- Hg3Se2Br2 in C2/m, on the r2SCAN+rVV10 structure: r2SCAN0 calculated band gap 3.24 eV [expt.: band gap 2.22 eV (direct)]
- Ba4B11O20F in Cmc21: r2SCAN0 unit-cell edge length a 18.753 Å, b 10.684 Å, c 8.611 Å [expt.: a = 18.811, b = 10.715, c = 8.603 Å (296 K, diffraction, on the paper's own axes)]